{"formula": "HfCrAs2", "sg": "#164", "xc": "optPBE-vdW", "E_f [eV atom⁻¹]": -0.56}
{"formula": "RuNiNb4", "sg": "#10", "xc": "r2SCAN+rVV10", "remark": "doubtful: the cell and its end members may not have kept one structure", "enthalpy of mixing ΔH_mix from the I4/mmm end members Nb2Ru and Nb2Ni [meV/atom]": 110.6}
{"formula": "Al5NiRu4", "sg": "#123", "xc": "PET-OMat-S (machine-learned potential)", "atomic volume [Å³/atom]": 13.3}
{"formula": "Al4Ni3Cu", "sg": "#65", "xc": "WC", "electronic DOS in a window of about ±0.2 eV centered on the Fermi energy [states/eV per atom]": 0.319}
{"formula": "ordered Mo0.75W0.25O3", "sg": "#8", "case": "under an applied pressure of 2 GPa", "xc": "PBEsol", "atomic volume [Å³/atom]": 13.8}
{"formula": "Al2SrO4", "sg": "#5", "case": "-1.5% biaxial strain parallel to (010)", "xc": "PBEsol", "remark": "without LO-TO splitting", "highest phonon wavenumber at q = 0 (without LO–TO splitting) [1/cm]": 902}
{"formula": "HfPbO3", "sg": "#160", "case": "under an applied pressure of 15 GPa", "xc": "r2SCAN", "atomic volume [Å³/atom]": 13.1, "observed": "HfPbO3 (Pbam) at ambient pressure: volume = 14.10 Å³/atom (100 K, diffraction)"}
{"formula": "NbCu2", "sg": "I4/mmm", "xc": "HSEsol", "remark": "doubtful", "average Fermi velocity [10⁵ m/s]": 6.439}